{"compound": "hexagonal CoTe", "space_group": "P6₃/mmc, hexagonal", "method": "DFT-r2SCAN", "resistivity at 300 K [μΩ cm]": 21}
{"compound": "B32 LiAl", "method": "DFT-r2SCAN", "resistivity at 300 K [μΩ cm]": 39, "observed": "resistivity = 10 μΩ cm (NaTl type, approximate value)"}
{"compound": "δ′-NbN", "space_group": "P6₃/mmc, hexagonal", "system": "-1% biaxial strain in the (0001) plane", "method": "DFT-PBEsol", "resistivity at 300 K [μΩ cm]": 15, "observed": "unstrained NbN (fcc, Fm-3m): resistivity = 78 μΩ cm"}
{"compound": "Hf3TiN4", "space_group": "P-6m2", "method": "DFT-PBEsol", "resistivity at 300 K [μΩ cm]": 18}
{"compound": "cubic Ni₃Si", "space_group": "Pm-3m, cubic", "system": "-0.8% uniaxial strain along [110]", "method": "DFT-PBEsol", "remark": "doubtful", "resistivity at 300 K [μΩ cm]": 35, "observed": "unstrained Ni3Si (Pm-3m): resistivity = 90 μΩ cm (295 K, upper end of the range 80–90 quoted in a review's table)"}
{"compound": "tetragonal TiWAl₆", "space_group": "P4/mmm, tetragonal", "method": "DFT-PBEsol", "resistivity at 300 K [μΩ cm]": 47}
{"compound": "trigonal TaNbC₂", "space_group": "P-3m1, trigonal", "method": "DFT-r2SCAN", "resistivity at 300 K [μΩ cm]": 31}
{"compound": "Pd", "system": "+3.38% shear strain between [110] and [001]", "method": "DFT-r2SCAN", "resistivity at 300 K [μΩ cm]": 9, "observed": "unstrained Pd (Fm-3m): resistivity = 10.8 μΩ cm (bulk value)"}
{"compound": "CsCl-type IrAl", "method": "DFT-PBEsol", "resistivity at 300 K [μΩ cm]": 3}
{"compound": "antifluorite Ir₂P", "method": "DFT-PBEsol", "resistivity at 300 K [μΩ cm]": 4}
{"compound": "hexagonal BaAu₂", "space_group": "P6/mmm, hexagonal", "system": "+0.5% biaxial strain in the (10-10) plane", "method": "DFT-PBEsol", "resistivity at 300 K [μΩ cm]": 19}
{"compound": "D022 TiAl₃", "method": "DFT-PBEsol", "resistivity at 300 K [μΩ cm]": 10, "observed": "TiAl3 (I4/mmm): resistivity = 20 μΩ cm (film, approximate value)"}
{"compound": "AlB2-type ZrB₂", "method": "DFT-PBEsol", "resistivity at 300 K [μΩ cm]": 5, "observed": "resistivity = 9.2 μΩ cm (hexagonal)"}
{"compound": "tetragonal VGeSi", "space_group": "I4mm, tetragonal", "system": "on the lattice of WGeSi", "method": "DFT-PBEsol", "resistivity at 300 K [μΩ cm]": 14}
{"compound": "trigonal Mo₂NbCN₂", "space_group": "P3m1, trigonal", "system": "on the lattice of Ta2NbCN2", "method": "DFT-PBEsol", "resistivity at 300 K [μΩ cm]": 34}
{"compound": "trigonal Ir₂RhAg", "space_group": "P3m1, trigonal", "method": "DFT-PBEsol", "resistivity at 300 K [μΩ cm]": 8}
{"compound": "cubic Nb₃Sb", "space_group": "Pm-3n, cubic", "system": "-3.6% uniaxial strain along [001], other dimensions held", "method": "DFT-PBEsol", "resistivity at 300 K [μΩ cm]": 52, "observed": "unstrained Nb3Sb (Pm-3n): resistivity = 72 μΩ cm (single crystal, 300 K, four-probe ac)"}
{"compound": "hcp Li", "system": "+3% uniaxial strain along [0001], other dimensions held", "method": "DFT-PBEsol", "resistivity at 300 K [μΩ cm]": 10, "observed": "unstrained Li (Im-3m): resistivity = 9.47 μΩ cm (298 K)"}
{"compound": "hexagonal close-packed Lu", "system": "-2% uniaxial strain along [0001]", "method": "DFT-PBEsol", "resistivity at 300 K [μΩ cm]": 35, "observed": "unstrained Lu (hexagonal, P63/mmc): resistivity = 58.2 μΩ cm (290 to 300 K)"}
{"compound": "tetragonal IrAl₂", "space_group": "P4/mmm, tetragonal", "method": "DFT-PBEsol", "resistivity at 300 K [μΩ cm]": 10}
{"compound": "C15 HfZn₂", "space_group": "Fd-3m, cubic", "system": "+0.8% biaxial strain in the (001) plane", "method": "DFT-PBEsol", "resistivity at 300 K [μΩ cm]": 71}
{"compound": "L12 ScIn₃", "method": "DFT-PBEsol", "resistivity at 300 K [μΩ cm]": 15}
{"compound": "Ir", "system": "+1.5% biaxial strain in the (001) plane", "method": "DFT-r2SCAN", "resistivity at 300 K [μΩ cm]": 5, "observed": "unstrained Ir (fcc, Fm-3m): resistivity = 4.7 μΩ cm"}
{"compound": "Ti₂CSn MAX phase", "method": "DFT-PBEsol", "resistivity at 300 K [μΩ cm]": 13}